Calculated properties

Task: estimate the r²SCAN+rVV10 result for Zr3GeO8 (I-42m).
Answer: calculated direct band gap 4.674 eV

Task: estimate the GW (G0W0 from PBE) result for HfSiO4 (hafnium(IV) silicate) (F-43m).
Answer: calculated direct band gap 7.063 eV

Q: What does r2SCAN give for Nb2LiNaO6 (R3) (under 3 GPa)?
A: The calculated direct band gap is 3.619 eV.

In experiments on Ge2SSe (alloy, Pnma), the smallest direct gap is 1.38 eV (polarised absorption and photoreflectance).
Task: estimate the HSE06@PBE result for Ge2SSe (Amm2).
Answer: calculated direct band gap 1.218 eV

Q: What does PBEsol give for SnZrHfO6 (P3m1)?
A: The calculated direct band gap is 2.962 eV.

Task: estimate the HSE06 result for AlScO3 (C2/m).
Answer: calculated direct band gap 6.431 eV

Task: estimate the HSEsol result for Zn3S2Te (I-4m2) ((001) biaxial strain, ε = -3%).
Answer: calculated direct band gap 1.838 eV

Q: What does rSCAN give for Ge2N2O (Cmc21)?
A: The calculated direct band gap is 3.139 eV.